{"compound": "CsLaS2", "space_group": "R-3m", "method": "PET-OMAD-S (machine-learned potential)", "bulk modulus B0 [GPa]": 39}
{"compound": "C₂HfSi", "space_group": "P4̄m2", "system": "+1.5% biaxial strain in the (001) plane", "method": "DFT (PBEsol)", "bulk modulus B0 [GPa]": 165}
{"compound": "HgSeTeZn", "space_group": "R3m", "method": "PET-OMAD-S (machine-learned potential)", "bulk modulus B0 [GPa]": 47}
{"compound": "AlB2-type tantalum diboride", "space_group": "P6/mmm", "method": "r2SCAN meta-GGA", "bulk modulus B0 [GPa]": 316, "expt.": "bulk modulus = 336.3 GPa (AlB2-type hexagonal, powder, equation of state from high-pressure X-ray diffraction)"}
{"compound": "Ni₄Sn₄Ti₃Zr", "space_group": "P4̄3m", "method": "DFT (PBE)", "bulk modulus B0 [GPa]": 125}
{"compound": "zinc-blende boron phosphide", "method": "PET-OMAD-S (machine-learned potential)", "bulk modulus B0 [GPa]": 159, "expt.": "bulk modulus = 175 GPa (polycrystal, 298 K)"}
{"compound": "Cu₂NbTi", "space_group": "Pmmm", "method": "PET-OMat-S (machine-learned potential)", "bulk modulus B0 [GPa]": 135}
{"compound": "AuInPdSn", "space_group": "P3m1", "method": "SevenNet-l3i5 (machine-learned potential)", "bulk modulus B0 [GPa]": 81}